NiAs-type BaO (P63/mmc), -2% biaxial strain in the (10-10) plane by DFT-r2SCAN -> softest optical mode frequency at q = 0 (negative if unstable) 84.59 1/cm, average lattice thermal conductivity at room temperature 5.507 W/m·K, lattice contribution to the thermal conductivity normal to the c axis at room temperature 5.272 W/m·K, κph ∥ c at room temperature 5.978 W/m·K, lattice thermal conductivity (κxx + κyy + κzz)/3 at room temperature with one isotope per element 5.524 W/m·K [experiment: unstrained BaO (Fm-3m): thermal conductivity = 2.3 W/(m K) (300 K), thermal conductivity = 3 W/(m K) (300 K, experimental value quoted from Landolt-Börnstein)]
SnPd (P63/mmc) by DFT-HSE06 -> softest optical mode frequency at q = 0 (negative if unstable) 105.4 1/cm